DFT results

We ran HSE on tetragonal Al3PAs2 (I-4m2, #119) (+2% biaxial strain in the (001) plane, other dimensions held) and found that its computed smallest direct gap is 2.580 eV. We ran CAM-B3LYP on rhombohedral LiK2BiCl6 (R3, #146) (on the lattice of LiAg2BiCl6) and found that its computed smallest direct gap is 7.881 eV. We ran SCAN0 on trigonal InGaAlAs3 (P3m1, #156) and found that its computed smallest direct gap is 1.810 eV. We ran DD-r2SCANH on rhombohedral ordered Mg0.5Cd0.5Se (R3m, #160) and found that its computed smallest direct gap is 2.774 eV. We ran GW (G0W0@HSE06) on monoclinic CaZn2PBr3 (Pm, #6) and found that its computed smallest direct gap is 3.644 eV. When monoclinic Sr2GeS4 (P21/m, #11) is calculated with DFT-LDA, the computed smallest direct gap is 2.246 eV. We ran M11 on tetragonal Sr2F2ClBr (P4mm, #99) and found that its computed smallest direct gap is 11.75 eV. We ran r2SCAN0 on HgZnTe2 (R3m) and found that its computed smallest direct gap is 1.558 eV. We ran ωB97X on rhombohedral ZnInAsSe (R3m, #160) (+0.5% biaxial strain in the (0001) plane) (remark: doubtful: the run may have ended in a false, metastable or unconverged electronic or spin state) and found that its computed smallest direct gap is 5.075 eV. When orthorhombic CdZn2S2Se (Imm2, #44) is calculated with M11, the computed smallest direct gap is 7.138 eV. When monoclinic RbKAuSb (P21/m, #11) (on the lattice of RbKAuAs) is calculated with DD-RSH-CAM, the computed smallest direct gap is 1.889 eV. We ran GGA-PBEsol on tetragonal Ca4AsSbO (I4mm, #107) and found that its computed smallest direct gap is 1.221 eV. When monoclinic ordered Hg0.5Zn0.5Se (Cm, #8) is calculated with evGW@r2SCAN, the computed smallest direct gap is 0.887 eV. We ran r2SCAN+SOC on MgHg2BeTe4 (P-4m2) and found that its computed smallest direct gap is 0.788 eV. We ran r2SCANh on orthorhombic GaB2As3 (Imm2, #44) and found that its computed smallest direct gap is 1.602 eV. When tetragonal Ba3ZnN2O (P4/mmm, #123) is calculated with LAK, the computed smallest direct gap is 0.734 eV. We ran PBEsol+U+SOC on ZnGa2STe2Se (P1) and found that its computed smallest direct gap is 0.876 eV. When trigonal SrMg2H6 (P-31m, #162) is calculated with vdW-DF-C09, the computed smallest direct gap is 3.044 eV. We ran HSE on monoclinic NaZrAsO5 (C2/c, #15) and found that its computed smallest direct gap is 5.102 eV, its shear modulus (Hill average) is 37.51 GPa, its Young's modulus (Hill average) is 94.93 GPa, its Poisson's ratio (Hill average) is 0.265, its longitudinal speed of sound in a polycrystal is 5.378 km/s and its transverse speed of sound in a polycrystal is 3.040 km/s. When cubic Ca4Po3Te (Pm-3m, #221) is calculated with GGA-PBEsol, the computed smallest direct gap is 1.248 eV. When trigonal ScInAlN3 (P3m1, #156) (-1% biaxial strain in the (0001) plane) is calculated with RS-DDH, the computed smallest direct gap is 3.223 eV. We ran HSE on orthorhombic ordered Cs0.5Na0.5Li2As0.5P0.5 (Pmm2, #25) and found that its computed smallest direct gap is 0.922 eV. When MgTa2O6 (P42/mnm) is measured, the band gap is 4.28 eV (absorption edge in optical transmission). When monoclinic magnesium ditantalate (C2/m, #12) is calculated with r²SCAN, the computed smallest direct gap is 5.035 eV. We ran HSE on monoclinic ScGaAu2O6 (P2/m, #10) and found that its computed smallest direct gap is 2.653 eV. We ran HSE on triclinic AlIn3N2PAs (P1, #1) (-3% uniaxial strain along [001]) and found that its computed smallest direct gap is 1.064 eV, its energy relative to the unstrained cell is 6.659 meV/atom and its uniaxial stress, positive in tension is -3.646 GPa. We ran HSE on Cs2CoS2F (P-3m1) (+1.5% uniaxial strain along [0001]) and found that its computed smallest direct gap is 2.258 eV, its energy relative to the unstrained cell is 1.442 meV/atom and its uniaxial stress, positive in tension is 1.397 GPa. When Cs4PdPtH4 (Cmmm) is calculated with mBEEF, the computed smallest direct gap is 1.515 eV. We ran HSE on trigonal CsMgRhCl6 (P312, #149) and found that its computed smallest direct gap is 3.629 eV. When tetragonal B3As2Sb (I-4m2, #119) (-2% biaxial strain in the (001) plane) is calculated with GW (G0W0@PBEsol), the computed smallest direct gap is 1.514 eV. When monoclinic strontium carbonate (C2/m, #12) is calculated with GGA-PBEsol, the computed smallest direct gap is 4.405 eV. When cubic VOsSb (F-43m, #216) is calculated with PBE0, the computed smallest direct gap is 2.573 eV. We ran HSE on rhombohedral CaHgO2 (R-3m, #166) (+4.5% uniaxial strain along [11-20], other dimensions held) and found that its computed smallest direct gap is 4.331 eV, its energy relative to the unstrained cell is 9.008 meV/atom and its uniaxial stress, positive in tension is 3.823 GPa.